Simulation summary

r2SCAN meta-GGA predicts that a random alloy of Y2.167Dy0.833Co2Ge4 in C2/m has a ΔHf of -0.73 eV atom⁻¹.
r2SCAN with HSE06 band edges predicts that S incorporated on the F sublattice (S(F)) in SrAlF5 in P21/c, no. 14 (site 4e at 0.22 0.61 0.85) (remark: further charges may be stable) has a zero-phonon line for hole capture in charge state -1 of 5.40 eV, a dFC (hole capture, initial charge state -1) of 1.53 eV, an average vibrational quantum for hole capture by a center of charge -1 of 50 meV, a lower-bound Huang-Rhys factor for capture of a hole by the defect with charge -1 of 30.3, a classical hole capture barrier (q = -1) of 2.46 eV and a luminescence peak if a centre of charge -1 captures a hole radiatively of 3.87 eV.
r2SCAN with HSE06 band edges predicts that F incorporated on the Se sublattice (F(Se)) in pyrite-type RuSe2 (in the growth that favours it most) has a formation energy ΔEf with the Fermi level at the center of the bandgap of 1.04 eV.
r2SCAN meta-GGA gives the NbRh2(010) surface in Cmmm, no. 65 (top layer Rh, then Nb) an electron work function of 4.74 eV.
r2SCAN on a learned potential's paths predicts that B vacancy diffusion in Cr2B3 in Cmcm, no. 63 (path: the easiest that leads in all three directions) has a migration barrier Em for 3D percolation of 4.53 eV.
r2SCAN meta-GGA predicts that the triclinic Mg2B2O5(10-1) surface (top layer O, then Mg) has a surface energy of 0.82 J m⁻².
r2SCAN with HSE06 band edges predicts that an O monovacancy (V(O)) in M'-LuTaO4 (site 4g at 0.27 0.43 -0.0, in the growth that favours it most) (remark: further charges may be stable) has a formation energy ΔEf with the Fermi level at the center of the bandgap of -0.17 eV.
r2SCAN meta-GGA gives the Cu2GaF6(100) surface in Pnnm, no. 58 (top layer 2 F, then F) a direction-averaged surface stress (tensile positive) of 0.4 N/m.
r2SCAN meta-GGA gives the La6BO6N3(011) surface in Cmcm, no. 63 (top layer ON (out of LaO2N), then LaO (out of LaO2N) and La) a surface energy of 0.91 J m⁻².
r2SCAN+rVV10 gives a neutral In monovacancy (V(In)) in AgMn2InTe4 in I-42m, no. 121 (In-rich) a formation energy of the unrelaxed defect of 3.76 eV and a change in net magnetic moment of 2.9 μB.
r2SCAN with HSE06 band edges gives a Mg monovacancy (V(Mg)) in Mg2SiSe4 in Pnma, no. 62 (site 4c at 0.23 0.25 0.49, in the growth that favours it most) (remark: further charges may be stable) a formation energy ΔEf with the Fermi level at the center of the bandgap of 0.45 eV.
r2SCAN meta-GGA gives the (011) surface of Sc5As4Se in Immm (ending in half a plane of Se over Sc) a direction-averaged surface stress (tensile positive) of 0.7 N/m.
r2SCAN meta-GGA gives the Ta5S8(10-11) surface in P63/mmc, no. 194 (top layer 2 S, then 4 Ta and, on the other side, top layer 2 S, then Ta, 2 S, 2 S and 4 Ta) an average surface formation energy of 1.30 J m⁻² and a mean tensile surface stress averaged over in-plane directions of 0.9 N/m.
r2SCAN meta-GGA gives the YSc3(BO3)4(1-12) surface in P-1, no. 2 (top layer 3 O, then O, from the bulk band edges) an electron affinity of 2.50 eV.
r2SCAN+U gives the CaFe5O7(001) surface in Cmcm, no. 63 (top layer Fe, then O, from the bulk band edges) an IP of 5.28 eV.
r2SCAN+rVV10 predicts that the Na(CH4ON2)Cl·H2O(100) surface in C2, no. 5 (top layer H, then H and N, from the bulk band edges) has an IP of 5.65 eV.
r2SCAN meta-GGA predicts that RbOs2O6 in Fd-3m, no. 227 has a total magnetic moment per atom of 0.00 μB per atom.
r2SCAN meta-GGA predicts that an isolated P solute atom in SrCo2Ge2 in I4/mmm, no. 139 (remark: it replaces Ge) has a solution enthalpy at the solid solubility limit of 0.08 eV and a misfit volume ΔV of -3.5 Å³ per solute atom.
HSE06 hybrid DFT predicts that the rocksalt CrN(210) surface (top layer CrN, then CrN, from the bulk band edges) has an IP of 4.74 eV.
r2SCAN with HSE06 band edges predicts that Co on Ti's site in rutile TiO2 in P42/mnm has a (1+/0) thermodynamic transition level above the valence band edge of 0.56 eV, a (1+/0) thermodynamic transition level below the conduction band edge of 2.83 eV, a (0/1-) thermodynamic transition level above the valence band edge of 0.97 eV, a (0/1-) thermodynamic transition level below the conduction band edge of 2.41 eV, a (1-/2-) thermodynamic transition level above the valence band edge of 1.86 eV and a (1-/2-) thermodynamic transition level below the conduction band edge of 1.53 eV.
r2SCAN meta-GGA predicts that SrTiO3 in R-3c, no. 167 has a volume of 11.9 Å3/atom. As measured, SrTiO3 (Pm-3m) has a volume of 11.91 Å³/atom (diffraction).
r2SCAN+rVV10 with HSE06 band edges gives antisite K on the Li sublattice (K(Li)) in K2LiInAs2 in Cmce, no. 64 (in the growth that favours it most) a formation energy at the VBM for charge state 0 of 0.85 eV and a formation energy at the VBM for charge state -1 of 2.89 eV.
r2SCAN with HSE06 band edges gives B incorporated on the C sublattice (B(C)) in 21R-SiC (site 3a at 0 0 0.04) a N_unpaired (q = +1) of 0.00, a N_unpaired (q = 0) of 1 and a N_unpaired (q = -1) of 0.00.
r2SCAN with HSE06 band edges gives a Cu interstitial (Cu(i)) in CuNb13O33 in C2/m, no. 12 (in the growth that favours it most) (remark: further charges may be stable; By its imaginary polar vibration the perfect crystal would distort at 0 K, and these numbers are for the undistorted form) a formation energy ΔEf with the Fermi level at the center of the bandgap of -0.44 eV.
HSE06 hybrid DFT predicts that the YNbO2(SeO3)2(010) surface in Cmce, no. 64 (top layer a half layer of O, then O, from the bulk band edges) has an IP of 7.85 eV.
r2SCAN+rVV10 with HSE06 band edges predicts that S on Se's site in 3R-MoSeS in R3m (in the growth that favours it most) has a formation energy ΔEf with the Fermi level at the center of the bandgap of -0.05 eV.
r2SCAN meta-GGA gives the cubic perovskite BaNbO3(111) surface in Pm-3m, no. 221 (top layer BaO3, then Nb) an electron work function of 2.03 eV.
r2SCAN+rVV10 predicts that BiTeI in P3m1, no. 156 has an E_exf of 15.4 meV/Å², an exfoliation energy E_exf of 84 meV/atom and a vacuum level shift ΔE_vac across the layer of 0.38 eV.
r2SCAN with HSE06 band edges predicts that Mg incorporated on the Er sublattice (Mg(Er)) in Er2HfS5 in Pnma, no. 62 (in the growth that favours it most) (remark: further charges may be stable) has a formation energy at the VBM for charge state +1 of 1.86 eV, a formation energy at the VBM for charge state 0 of 1.73 eV and a formation energy at the VBM for charge state -1 of 1.81 eV.
r2SCAN meta-GGA gives the CsNdP4O12(10-1) surface in P21, no. 4 (top layer a half layer of O, then 2 O, a half layer of O and NdP) a displacement of surface oxygen atoms away from the middle of the slab of 0.31 Å.
r2SCAN meta-GGA gives the (110) surface of MgSe2O5 in Pbcn (ending in O over Mg, from the bulk band edges) an electron affinity of 3.03 eV.
r2SCAN with HSE06 band edges gives Cl incorporated on the O sublattice (Cl(O)) in Hf3GeO8 in P-43m, no. 215 (site 4e at 0.2 0.2 0.2, in the growth that favours it most) (remark: further charges may be stable) a formation energy at the VBM for charge state +1 of -0.57 eV.